Calculated properties

## Ni4SbB3O10 in Cm
r2SCAN results
magnetic moment: 0.00 μ_B/atom

## WS2 in P6_3/mmc, No. 194
PBE+D3(BJ) results
volume per atom: 17.4 Å3/atom
experiment: volume = 17.68 Å³/atom (diffraction)